DFT results

SnSiGe2 (I-42d), neutral Si-on-Ge antisite, under -3% of biaxial strain in the (001) plane, 32-atom cell, from the pure elements
functional: DFT-PBE
remark: doubtful: it includes the strain energy of another functional's geometry
formation energy: 0.0 eV

ZrV2O6H2 (P-3m1, No. 164), two-dimensional (2D) nanosheet, 1-layer slab
functional: PBE+D3(BJ)
ionisation energy: 7.8 eV

L12 MnPt3 (Pm-3m, No. 221)
functional: DFT-PBE
lattice constant a: 3.926 Å
observed: a = 3.897 Å (diffraction)

orthorhombic GeSe, two-dimensional (2D) nanosheet, 4-layer-thick film
functional: HSE06@PBE
calculated electronic band gap: 1.3 eV
observed: GeSe (Pnma): band gap 1.26 eV (nanostructure, 4 layers, diffuse reflectance)

AlSb (F-43m)
functional: DFT-PBEsol
average volume per atom: 29 Å^3/atom
observed: volume 28.86 Å³/atom (diffraction)

rutile VO2 (P42/mnm, No. 136), (001) surface plane, film thickness 5.6 Å
functional: DFT-r2SCAN
work function: 5.1 eV
observed: VO2 (P21/c): work function 4.81 eV

BaSrCu4O4 (I-4m2, No. 119)
functional: WC
m_e*: 0.36 m0

hexagonal close-packed Rh, (11-20) surface plane, film thickness 5.5 Å
functional: DFT-PBE
mean NN distance: 2.606 Å
film thickness measured between the outermost atomic centers: 3.845 Å
shortest interatomic contact: 2.606 Å